Simulation summary

[DFT-r2SCAN] NpIrP [#109]: mean atomic volume = 19.1 Å^3/atom
[DFT-r2SCAN] BaMo4As3 [#123]: mean atomic volume = 20.4 Å^3/atom
[DFT-r2SCAN] AgAuS2 [#14]: mean atomic volume = 20.5 Å^3/atom
[r²SCAN+rVV10] Lu2CCl2 [#166]: mean atomic volume = 20.0 Å^3/atom
[DFT-r2SCAN] PuNi3-type YNi3: mean atomic volume = 14.1 Å^3/atom [measured: volume 14.57 Å³/atom (diffraction)]
[r²SCAN+rVV10] RaMg2Bi2 [#164]: mean atomic volume = 35.1 Å^3/atom
[r²SCAN+rVV10] 2H delafossite silver cobalt oxide: mean atomic volume = 10.8 Å^3/atom
[optB86b-vdW] K2InO [#164]: mean atomic volume = 22.8 Å^3/atom
[DFT-r2SCAN] Ir2Pt3Ga [#12]: mean atomic volume = 14.8 Å^3/atom
[DFT-r2SCAN] MoB-type tungsten monoboride: mean atomic volume = 10.3 Å^3/atom [measured: volume 10.27 Å³/atom (diffraction)]
[DFT-r2SCAN] Pt2Ga3 [P-3m1]: mean atomic volume = 16.4 Å^3/atom [measured: volume 15.95 Å³/atom (diffraction)]
[DFT-r2SCAN] MgTeO4 [#65]: mean atomic volume = 11.1 Å^3/atom